Calculated properties

AlAs₃Ga₃Sb in R3m
functional: GFN1-xTB (tight binding)
bulk elastic modulus: 58 GPa

hexagonal close-packed platinum, (101̄0) facet, film thickness 12.0 Å
functional: GGA-PBE
surface energy: 1.03 J m-2
measured: Pt (Fm-3m): mean surface energy 2.28 J/m² (polycrystal)

GaIn₂Se₃ in P1, Cd substitutional on Ga (Cd_Ga) (site 2 of 2), on 1 of 6 sublattice sites
functional: r²SCAN+D3(BJ)
cell length a: 6.870 Å
cell parameter along the b axis: 6.866 Å
unit cell dimension c: 8.494 Å
avg. dopant–NN distance (4 neighbors): 2.660 Å
relative change in volume per atom: 0.220 %

Al₃CuHf₂ in Cm, (010) facet, film thickness 8.6 Å
functional: GGA-PBE
work function φ: 4.39 eV

Br₈CdLi₃Na₃ in C2/m
functional: GGA-PBEsol
volume: 24.7 Å^3/atom

α-tin(II) oxide, Bi substitutional on Sn (Bi_Sn), on 1 of 16 sublattice sites
functional: r²SCAN+rVV10
remark: doubtful: it includes the strain energy of another functional's geometry
substitution energy E_sub: 1.52 eV

Hg₂Mg in I4/mmm, (110) facet, film thickness 10.8 Å
functional: GGA-PBE
remark: doubtful
electronic DOS in a window of about ±0.2 eV centered on the Fermi energy: 0.339 states/eV per atom

Al2GaP2As in P3m1, (11-20) surface, 7.9 Å film
functional: GGA-PBE
EA: 4.20 eV

AlCo₂Ni in I4/mmm
functional: GGA-PBEsol
electronic DOS in a window of about ±0.4 eV centered on the Fermi energy: 1.186 states/eV per atom
spin polarisation near the Fermi level: -62.28 %
largest local spin magnetic moment μ_spin: 1.287 μB

ordered ZrS₁.₅Se₀.₅ in P3m1, neutral native Zr interstitial (Zrᵢ), calculated in a cell of 24 atoms
functional: PBE+D3(BJ)
largest displacement of a host atom: 0.160 Å

AsS₃Tl₃ in R3m
functional: PET-OMat-S (machine-learned potential)
volume: 29.2 Å^3/atom
measured: volume 26.41 Å³/atom (diffraction)

Al₅GaP₄Sb₂ in P1
functional: HSE
calculated maximum bandgap in the neighbourhood of the Fermi energy: 1.085 eV
calculated occupied-unoccupied gap: 1.085 eV

zinc telluride (ZnTe) in P6₄22, As substitutional on Te (As_Te), with 8.33% arsenic
functional: PBE+D3(BJ)
calculated maximum bandgap in the neighbourhood of the Fermi energy: 0.426 eV
calculated occupied-unoccupied gap: 0.000 eV
measured: undoped ZnTe (phase not stated): band gap 2.26 eV (300 K, direct; zincblende and wurtzite not distinguished)

CoCu in C2/m, (100) facet, film thickness 4.0 Å
functional: vdW-DF-cx
work function φ: 4.82 eV

bct carbon in I4/mmm, (101) facet, film thickness: 6.5 Å, termination: H
functional: LDA
E_surf with the bulk solid and H₂ molecules as reference states: -0.732 J m-2

Ga4SeS3 in Imm2, neutral S-on-Se antisite, 32-atom cell, from the pure elements
functional: PBE+D3(BJ)
formation enthalpy: -0.37 eV

monoclinic AlGaO₃ in C2/m, (100) facet, film thickness 5.9 Å
functional: GGA-PBEsol
surface energy: 0.52 J m-2

Li2Ga2AlGe in P1, Zn substituting for Ga (site 3 of 4), 1 in 8
functional: GGA-PBEsol
electronic DOS in a window of about ±0.4 eV centered on the Fermi energy: 0.296 states/eV per atom

In₄S₂SeTe in P3m1, As substitutional on Se (As_Se), -1.5% biaxial strain in the (0001) plane (indexed on the ordered cell), 1 in 4
functional: r²SCAN
remark: doubtful: the moment doesn't fit the electron count, so bands are partly filled on this k-mesh
total magnetization of the cell: 0.625 μB
largest local spin magnetic moment μ_spin: 0.070 μB

GeRuSc in P6̄2m, (101̄0) facet, film thickness 17.8 Å
functional: r²SCAN
work function φ: 3.99 eV

Ga3AlSb2As2 in Pm
functional: optB88-vdW
enthalpy of formation: -0.27 eV atom⁻¹

Al₆Co in I4/mmm, (100) facet, film thickness 7.0 Å
functional: GGA-PBEsol
average nearest-neighbor distance: 2.596 Å
slab thickness between the outermost nuclei: 5.445 Å
separation of the closest pair of atoms: 2.344 Å

AuGaAl in R-3m, (11-20) surface, 6.4 Å film
functional: GGA-PBEsol
average nearest-neighbor distance: 2.605 Å
slab thickness between the outermost nuclei: 4.497 Å
separation of the closest pair of atoms: 2.578 Å

θ-aluminum(III) oxide in C2/m, (100) facet, film thickness 17.4 Å
functional: GLLB-SC
calculated VBM–CBM gap: 7.89 eV
measured: bulk Al2O3 (θ, C2/m): band gap 7.4 eV

NbS₂Se₂W in P3m1
functional: vdW-DF-C09
remark: doubtful
electronic DOS in a window of about ±0.4 eV centered on the Fermi energy: 0.385 states/eV per atom

As₂In₄NP in R3m, (112̄0) facet, film thickness 4.1 Å
functional: r²SCAN
calculated VBM–CBM gap: 1.88 eV

CdHgSSe in R3m, As substituting for Se, 25% As
functional: GGA-PBE
cell length a: 4.290 Å
unit cell dimension c: 21.30 Å
avg. dopant–NN distance (4 neighbors): 2.614 Å
relative change in volume per atom: -0.384 %

CoCu3Al2 in R-3m
functional: PET-OMat-S (machine-learned potential)
frequency of the lowest Γ-point optical mode (negative values denote imaginary frequencies): 60.64 cm-1

rock-salt BaSe in Fm-3m
functional: GGA-PBE
calculated lowest direct bandgap: 2.172 eV
measured: smallest direct gap 3.66 eV (NaCl structure, 2 K, at X)

ordered Ba₀.₈Sr₀.₂ in I4/m, (100) facet, film thickness 5.4 Å
functional: GGA-PBE
surface energy: 0.61 J m-2

SSeSn in C2/m, isolated sheet, layer number N = 1
functional: PBE+D3(BJ)
IP: 6.13 eV

3R-tungsten(IV) sulfide, isolated sheet, 4L
functional: PBEsol+D3(BJ)-ATM+SOC
hole effective mass (harmonic mean over directions): 0.548 mₑ